Cd2CP2O6Cl2·5H2O (P-1): calculated and measured properties

### Volume
| source | value | notes |
|---|---|---|
| r2SCAN+rVV10 | 10.87 Å³/atom | calculated |
| expt. | 11.21 Å³/atom | 120 K, diffraction |